According to MACE-MPA-0 (machine-learned potential), SnHfSiGeO₈ (I-4, tetragonal) has a bulk modulus of 217 GPa.
According to DFT-PBE, In substituting for Zn (site 2 of 2) in MgZn3O4 (P-4m2) (1 in 12) has a calculated widest gap near the Fermi level of 0.918 eV and a calculated gap between filled and empty levels of 0.000 eV. Experimentally, MgZn3O4 (alloy, P63mc) has a band gap of 3.83 eV (film, optical absorption).
At the DFT-HSE06 level, zinc-blende germanium carbide (F-43m, cubic) shows a calculated widest gap near the Fermi level of 2.407 eV and a calculated gap between filled and empty levels of 2.407 eV.
According to DFT-PBE, Sr4SeS3 (Pm-3m) has a hole mass (harmonic mean over directions) of 0.496 m_e, a shear modulus (Hill average) of 30.96 GPa, a Young's modulus (Hill average) of 76.05 GPa, a highest zone-centre vibration of the computed cell of 193.4 cm⁻¹, an energy of mixing from SrS and SrSe in the Fm-3m structure of 11.13 meV/atom and a Poisson's ratio (Hill average) of 0.228.
According to DFT (LDA), a (10-10) slab of TaVC₂ (R-3m, rhombohedral) (4.4 Å slab) has a density of states within about 0.2 eV of the Fermi level of 0.729 states/eV per atom.
According to DFT-r2SCAN, a substitutional Sb impurity at the Cd site (site 1 of 2) in SnTiCd₂O₆ (R3, rhombohedral) (substituted fraction x = 1/8) (remark: doubtful) has a substitution energy of 2.06 eV.
At the DFT (LDA) level, a substitutional P impurity at the N site in zirconium nitride (P6₃/mmc, hexagonal) (with 25% phosphorus) shows a density of states within about 0.4 eV of the Fermi level of 0.243 states/eV per atom.
At the DFT-PBE level, a (100) slab of MoWSi₄ (C2/m, monoclinic) (3.9 Å slab) shows a work function of 4.42 eV.
At the MACE-MPA-0 (machine-learned potential) level, Mo₂Nb₃TiC₃ (P3m1, trigonal) shows a shear modulus (Hill average) of 75.96 GPa, a Young's modulus (Hill average) of 205.7 GPa, an elastic constant C11 of 398.4 GPa, an elastic constant C12 of 162.7 GPa, an elastic constant C13 of 146.6 GPa and an elastic constant C33 of 403.3 GPa.
At the PET-OMat-S (machine-learned potential) level, a neutral Ti vacancy in VTiSi₄ (P2/c, monoclinic) (24-atom supercell, elemental reference states) shows a formation energy of 3.68 eV.
According to DFT (LDA), cubic potassium hexabromoplatinate(IV) (Fm-3m, cubic) has a volume of 27.4 Å³/atom. Measurements on it find a volume of 30.80 Å³/atom (diffraction).
According to PET-OMat-S (machine-learned potential), a (10-10) slab of AlTaTiC (P-3m1, trigonal) (13.3 Å slab) has a surface energy of 2.67 J/m2.
According to DFT-PBE, a (10-10) slab of Hf₃CN₂ (P-3m1, trigonal) (11.2 Å slab) has a calculated band gap of 0.00 eV.
According to DFT-PBE, Cd substituting for Tl in MgTlH3 (Pm-3m) (1 in 8) (remark: doubtful) has a net spin moment of the cell of 0.407 μB and a largest spin moment on one atom of 0.111 μB.
According to DFT-PBEsol, a (100) slab of NiPdSi₂ (Pmn2₁, orthorhombic) (8.5 Å slab) has a density of states within about 0.2 eV of the Fermi level of 0.399 states/eV per atom.
At the PBE+D3(BJ) level, P substituting for Se (site 4 of 6) in Hf4SSe6Te (Pm) (1 in 12) shows a lattice constant a of 6.421 Å, a lattice constant b of 3.704 Å, a lattice constant c of 12.18 Å, a mean distance from the doped site to its 3 nearest neighbours of 2.543 Å and a change in volume per atom of -1.732 %.
According to DFT-r2SCAN, PbTaSe₂ (P-6m2, hexagonal) (remark: doubtful) has a density of states within about 0.4 eV of the Fermi level of 0.366 states/eV per atom.
According to SevenNet-l3i5 (machine-learned potential), a neutral O interstitial in β-silicon nitride (silicon-rich, 28 atoms/cell) has a formation energy of 2.23 eV.
At the PET-OMat-S (machine-learned potential) level, the (010) surface of orthorhombic CaCl2 (Pnnm) (13.0 Å film) shows a surface energy of 0.24 J/m2.
At the PW91 level, B20 PtAl (P213) (remark: doubtful) shows a density of states within about 0.2 eV of the Fermi level of 0.186 states/eV per atom.
At the DFT-PBEsol level, a sheet of Sn2Ge2Te3Se shows an energy of mixing from SnGeSe2 and SnGeTe2 as such sheets of 18.32 meV/atom.
According to DFT-PBE, the (100) surface of GaAl4P5 (I-4) (8.6 Å film) (remark: doubtful: it includes the strain energy of another functional's geometry) has a surface energy of 1.45 J/m2.
According to DFT-PBE, a substitutional Cd impurity at the Cu site (next to 3 Al and 9 Cu) in Al₇Cu₃Co₄ (P3m1, trigonal) (with 11.1% cadmium) has a mean distance from the doped site to its 12 nearest neighbours of 2.838 Å and a change in volume per atom of 2.199 %.
At the DFT-PBE level, a neutral Fe vacancy in barium monoferrite (Fe₂BaS₄) (28-atom supercell) shows a mean outward shift of the defect site's first shell of neighbours of -0.065 Å and a largest shift of a host atom of 0.336 Å.
According to HSEsol, NbTaN₂ (Cmc2₁, orthorhombic) has a calculated band gap of 0.00 eV.
At the TPSS level, ZrHO (F-43m, cubic) (remark: doubtful) shows a density of states within about 0.4 eV of the Fermi level of 0.689 states/eV per atom.
At the DFT-PBEsol level, the (10-11) surface of TiO2 (P6222) (3.9 Å film) shows a surface energy of 0.54 J/m2. Measurements on TiO2 (rutile, P42/mnm) find a mean surface energy of 2.2 J/m² (anhydrous surface).
At the AM05 level, a sheet of HfSeTe (remark: doubtful) shows a work function of 4.74 eV.
According to DFT-r2SCAN, a substitutional W impurity at the Nb site in NbAu₃Se₃S (R3m, rhombohedral) (substituted fraction x = 1/4) has a net spin moment of the cell of 0.926 μB and a largest spin moment on one atom of 0.459 μB.
According to PET-OMat-S (machine-learned potential), the (100) surface of FeNiSi2 (P21) (4.5 Å film) has a surface energy of 1.55 J/m2.
According to PBEsol+D3(BJ), a neutral Mg vacancy (site 2 of 2) in Mg₂GeSiN₄ (P2₁, monoclinic) (32-atom supercell, elemental reference states) (remark: doubtful: it includes the strain energy of another functional's geometry) has a formation energy of 7.05 eV.
According to DFT-PBE, the (100) surface of InAl2PAs2 (Imm2) (4.1 Å film) has an electron affinity of 3.65 eV.